First-principles data

r2SCAN gives BaMgAsF in P4/nmm (remark: without LO-TO splitting) a highest zone-center phonon frequency of 321 cm⁻¹.
r2SCAN+D3(BJ) predicts that HfTe2 (hafnium ditelluride) in P6_3mc (at a pressure of 3 GPa) (remark: without LO-TO splitting) has a highest zone-center phonon frequency of 198 cm⁻¹.
PBEsol gives BaSrZnSb2 in Cmc2_1 (remark: without LO-TO splitting) a highest zone-center phonon frequency of 159 cm⁻¹.
PBEsol predicts that rock-salt AgCl in Fm-3m (-1.6% uniaxial strain along [111]) (remark: without LO-TO splitting) has a highest zone-center phonon frequency of 119 cm⁻¹. Experimentally, unstrained AgCl (Fm-3m) has a highest zone-centre phonon of 105 cm⁻¹ (290 K, far-infrared reflection).
r2SCAN gives ZnCdSe2 in Pmc2_1 (remark: without LO-TO splitting) a highest zone-center phonon frequency of 213 cm⁻¹.
PBEsol gives RbCdCl3 (rubidium cadmium chloride) in P6_3/mmc (ε_biax = +1.5% in the (10-10) plane, all other strains zero) (remark: without LO-TO splitting) a highest zone-center phonon frequency of 252 cm⁻¹.
HSE06 predicts that LaZrPt2Ge2 in P-3m1 (remark: without LO-TO splitting) has a highest zone-center phonon frequency of 222 cm⁻¹.
MACE-MPA-0 (machine-learned potential) gives CaYB2O6 in R-3 (on the lattice of BaYB2O6) (remark: without LO-TO splitting) a highest zone-center phonon frequency of 1001 cm⁻¹.
MACE-MPA-0 (machine-learned potential) gives MoPt2-type VNi2 (biaxial ε_∥ = -1.6%, (010) plane) (remark: without LO-TO splitting) a highest zone-center phonon frequency of 255 cm⁻¹.
r2SCAN predicts that Cr4N in Cmmm (at 7.5 GPa) (remark: without LO-TO splitting) has a highest zone-center phonon frequency of 648 cm⁻¹.
PBEsol gives Nb3B4 in Immm (ε_biax = -2.4% in the (100) plane, all other strains zero) (remark: without LO-TO splitting) a highest zone-center phonon frequency of 841 cm⁻¹.
PBEsol predicts that SrMg2InSn in I4mm (+1.8% shear deformation between [110] and [001]) (remark: without LO-TO splitting) has a highest zone-center phonon frequency of 237 cm⁻¹.
r2SCAN predicts that In2Ga2As3Sb in P3m1 (remark: without LO-TO splitting) has a highest zone-center phonon frequency of 250 cm⁻¹.
HSE06 predicts that K3TaSe3S in Cm (remark: without LO-TO splitting) has a highest zone-center phonon frequency of 434 cm⁻¹.
r2SCAN gives CaMg5Se6 in C2/m (at a pressure of 2 GPa) (remark: without LO-TO splitting) a highest zone-center phonon frequency of 328 cm⁻¹.
PBEsol predicts that Al5P4As in Imm2 (remark: without LO-TO splitting) has a highest zone-center phonon frequency of 443 cm⁻¹.
r2SCAN predicts that In2P2S2Te5Se in P1 (-0.5% uniaxial strain along [010]) (remark: without LO-TO splitting) has a highest zone-center phonon frequency of 518 cm⁻¹.
PBEsol predicts that V3Co4Zn in R-3m (remark: without LO-TO splitting) has a highest zone-center phonon frequency of 281 cm⁻¹.
rVV10 predicts that Sc2CF2 in P-3m1 (remark: without LO-TO splitting) has a highest zone-center phonon frequency of 634 cm⁻¹.
r2SCAN gives YTiNO2 in I212121 (remark: without LO-TO splitting) a highest zone-center phonon frequency of 882 cm⁻¹.
PBEsol gives MgOF in C2/m (remark: without LO-TO splitting) a highest zone-center phonon frequency of 978 cm⁻¹.
r2SCAN predicts that InGa3Al3P7 in R3m (remark: without LO-TO splitting) has a highest zone-center phonon frequency of 475 cm⁻¹.
SevenNet-0 (machine-learned potential) predicts that CaIrSi3 in I4mm (remark: without LO-TO splitting) has a highest zone-center phonon frequency of 347 cm⁻¹.
LDA gives MnGa2Se4 in I-4 (-3.6% biaxial strain in the (001) plane) (remark: without LO-TO splitting) a highest zone-center phonon frequency of 266 cm⁻¹. When unstrained MnGa2Se4 (I-4) is measured, the highest zone-centre phonon is 255.3 cm⁻¹ (single crystal, 295 K, polarised Raman).